Q: What does DFT (PBEsol) give for Bi2Pb3 (P-3m1, no. 164) (remark: without LO-TO splitting)?
A: The highest optical phonon frequency at Γ is 86 cm^-1.

Q: What does EAM (force field) give for AgAl2Cu4Ni (R3m, no. 160) (remark: without LO-TO splitting)?
A: The highest optical phonon frequency at Γ is 273 cm^-1.

Task: estimate the r2SCAN meta-GGA result for CaMg2As2 (P-3m1) (+1.6% biaxial strain in the (0001) plane) (remark: without LO-TO splitting).
Answer: highest optical phonon frequency at Γ 280 cm^-1

Task: estimate the SevenNet-0 (machine-learned potential) result for GeLi2S3 (Cc, no. 9) (remark: without LO-TO splitting).
Answer: highest optical phonon frequency at Γ 396 cm^-1

Task: estimate the DFT (PBE) result for AgRuTiW (P4mm, no. 99) (remark: without LO-TO splitting).
Answer: highest optical phonon frequency at Γ 250 cm^-1

Task: estimate the PET-MAD-S 1.6 (machine-learned potential) result for CdCu2S4Ti (I-42m, no. 121) ((110) plane strained biaxially by -0.75%) (remark: without LO-TO splitting).
Answer: highest optical phonon frequency at Γ 401 cm^-1

Q: What does optB88-vdW give for S2Ti (P-3m1, no. 164) (remark: without LO-TO splitting)?
A: The highest optical phonon frequency at Γ is 362 cm^-1.

Q: What does DFT (PBEsol) give for Mg3SbBi (P3m1) (-1.6% biaxial strain in the (0001) plane) (remark: without LO-TO splitting)?
A: The highest optical phonon frequency at Γ is 245 cm^-1.

Task: estimate the DFT (PBE) result for cotunnite-type CaH2 (Pnma, no. 62) (remark: without LO-TO splitting).
Answer: highest optical phonon frequency at Γ 1122 cm^-1

Q: What does BLYP give for LiMgP (P4/nmm, no. 129) (remark: without LO-TO splitting)?
A: The highest optical phonon frequency at Γ is 378 cm^-1.

Q: What does DFT (PBEsol) give for ferroelectric LiO3Ta (R3c, no. 161) ((0001) plane strained biaxially by +0.75%) (remark: without LO-TO splitting)?
A: The highest optical phonon frequency at Γ is 903 cm^-1.

Q: What does DFT (PBE) give for SiSeH2 (P4/mmm) (on the lattice of SiTeH2) (remark: without LO-TO splitting)?
A: The highest optical phonon frequency at Γ is 1274 cm^-1.

Task: estimate the DFT (PBEsol) result for GeO2Zn (Pmc21, no. 26) (remark: without LO-TO splitting).
Answer: highest optical phonon frequency at Γ 656 cm^-1

Q: What does PET-OMat-S (machine-learned potential) give for AgBr (Fm-3m, no. 225) (in the AgCl lattice) (remark: without LO-TO splitting)?
A: The highest optical phonon frequency at Γ is 111 cm^-1.
In the lab, unstrained AgBr (NaCl structure, Fm-3m) shows a zone-centre TO phonon of 2.37 THz, or 79.1 cm⁻¹.

Task: estimate the DFT (PBE) result for cubic LaAlO3 (Pm-3m) (+2% biaxial strain in the (001) plane, other dimensions held) (remark: without LO-TO splitting).
Answer: highest optical phonon frequency at Γ 637 cm^-1

Task: estimate the optB88-vdW result for 2H-TaS2 (P63/mmc) (remark: without LO-TO splitting).
Answer: highest optical phonon frequency at Γ 400 cm^-1
Measurements on it find a highest zone-centre phonon of 400 cm⁻¹ (2H, Raman spectroscopy).